Simulation summary

With PBEsol, we obtain for TaWGe4 (Cmmm) a volume per atom of 15.4 Å3/atom.
Calculations on ordered Si₀.₂₅Ge₀.₇₅O₂ (Immm, orthorhombic) (under biaxial strain of -1% in the (001) plane) with rigid-ion Morse (force field) yield a volume per atom of 9.0 Å3/atom.
With r2SCAN+rVV10, we obtain for Rh6GeSi (P4/mmm) (remark: doubtful: it includes the strain energy of another functional's geometry) an enthalpy of formation of -0.28 eV per atom.
With RPBE, we obtain for Ga7YP8 (P3m1) a volume per atom of 23.0 Å3/atom.
Calculations on Cs2Ni3SnF12 (R-3m) with PBE+U yield a volume per atom of 16.8 Å3/atom.
With SCAN, we obtain for CoCu₂Ti (Pmmm, orthorhombic) (remark: doubtful) a net magnetic moment μ of 0.09 μB per atom.
With PBEsol, we obtain for Ag2PdPbO4 (I-4m2) a mean density of states in a window of roughly ±0.2 eV centred on EF of 0.435 states/eV per atom.
Calculations on ordered Mg₀.₅Zn₀.₅O (P-4m2, tetragonal) with PBE+D3(BJ) (remark: doubtful: it includes the strain energy of another functional's geometry) yield an enthalpy of formation of -2.06 eV per atom.
Calculations on MnNi₆Pd (P4/mmm, tetragonal) with LDA yield a net magnetic moment μ of 0.81 μB per atom.
With r2SCAN, we obtain for TiTa2NbC4 (R3m) (+2% biaxial strain in the (0001) plane) a calculated bandgap energy of 0.00 eV.
Calculations on ordered In₀.₈Al₀.₂N (C2/m, monoclinic) (under biaxial strain of +1% in the (001) plane) with PBE+D3 yield a calculated bandgap energy of 0.42 eV.
With MS2, we obtain for chalcopyrite As₂GeMg a calculated bandgap energy of 1.27 eV.
With LDA, we obtain for ordered MgGe₀.₅Si₀.₅N₂ (Pc, monoclinic) (+2.25% strain along the [100] axis, no transverse cell relaxation) an energy difference ΔE with respect to the unstrained lattice of 5.209 meV atom⁻¹ and a uniaxial stress (tension positive) of 6.930 GPa.
With PW91, we obtain for C₃SiTaTi (C222, orthorhombic) a calculated bandgap energy of 0.00 eV.
With optB88-vdW, we obtain for Ni₄P₄SrZr (C2/m, monoclinic) ((100) in-plane biaxial strain of -1.5%, no out-of-plane cell relaxation) a mean density of states in a window of roughly ±0.2 eV centred on EF of 0.312 states/eV per atom.
Calculations on ordered Sn₀.₂Si₀.₈C (R3m, rhombohedral) (under biaxial strain of +1.2% in the (11-20) plane) with PBEsol yield an orientationally averaged effective hole mass (harmonic average) of 0.594 m_e, an energy difference ΔE with respect to the unstrained lattice of 4.808 meV atom⁻¹ and an average in-plane normal stress (+ tensile, − compressive) of 5.632 GPa.
Calculations on zinc-blende Si₀.₅Ge₀.₅ ([111] axis strained uniaxially by +2%) with HSE06 yield a calculated bandgap energy of 1.04 eV. As measured, Si0.5Ge0.5 (alloy, amorphous) has an optical gap of 1.45 eV (film, hydrogenated a-Si,Ge:H, about 50 at.% Ge, glow discharge, Tauc plot).
With r2SCAN, we obtain for α-Sn (Fd-3m) a volume per atom of 35.4 Å3/atom. Measurements on it find a volume of 34.19 Å³/atom (diffraction).
Calculations on AuBi₈Sb (C222, orthorhombic) (cell parameters taken from AuSn₈Sb) with PBEsol yield a mean density of states in a window of roughly ±0.2 eV centred on EF of 0.558 states/eV per atom.
With rVV10, we obtain for ordered In₀.₂₅Ga₀.₇₅Te (P3m1, trigonal) a Voigt–Reuss–Hill shear modulus of 14.64 GPa, a Hill-averaged Young's modulus of 36.96 GPa, a C11 of 59.70 GPa, a C12 of 18.80 GPa, a C13 of 12.85 GPa and a C33 of 34.54 GPa.
With SCAN, we obtain for hexagonal close-packed Mg (P = 4 GPa) a mean density of states in a window of roughly ±0.2 eV centred on EF of 0.364 states/eV per atom.
Calculations on Ca₃CdO₄ (Cmmm, orthorhombic) ([100] axis strained uniaxially by -1%) with PBEsol yield a lowest q = 0 optical phonon frequency ν_opt (minus sign if imaginary) of 112.5 cm^-1, a mean electronic dielectric constant ε∞ of 4.288 and a n_avg (long-wavelength limit, mean over directions) of 2.071.
With PBE, we obtain for GaInN₃Sc (Imm2, orthorhombic) a lattice parameter a of 3.175 Å, a lattice parameter b of 4.599 Å, a lattice parameter c of 9.448 Å, a density of 6.535 g/cm³ and a mean nearest-neighbor separation of 2.182 Å.
With GW (G0W0 from PBE), we obtain for ScInN2 (R-3m) a calculated lowest direct bandgap of 3.006 eV.
Calculations on Cl₃Sn (P-31m, trigonal) with rVV10 yield an electronic DOS g(EF) of 1.125 states/eV per atom.
With LDA, we obtain for Na2PtO2 (Immm) (-2.4% biaxial strain in the (001) plane) a conduction-band effective mass of 0.82 m_e.
With PBE, we obtain for an isolated sheet of PtSe₂ an in-plane ⟨Y2D⟩ of 66.04 N/m.
With PBEsol, we obtain for Al₂LaO₆Y (P4/mmm, tetragonal) (+2.25% [110]/[001] shear strain) a conduction-band effective mass of 0.50 m_e.
With r2SCAN, we obtain for CdPbSSe (P3m1) (remark: without LO-TO splitting) a highest-frequency Γ mode without LO–TO splitting of 267 cm^-1.
With HSE06, we obtain for rutile O₂Ti (P4₂/mnm, tetragonal) a calculated lowest direct bandgap of 3.252 eV. Measurements on O2Ti (P42/mnm) find a smallest direct gap of 3.2 eV (rutile).
Calculations on O₉TeW₂ (P4/mmm, tetragonal) (under biaxial strain of -2% in the (001) plane) with PBEsol yield a volume per atom of 13.1 Å3/atom.
Calculations on AgF₆HgV (P-31c, trigonal) with r2SCAN yield a largest atomic spin magnetic moment of 1.840 Bohr magnetons.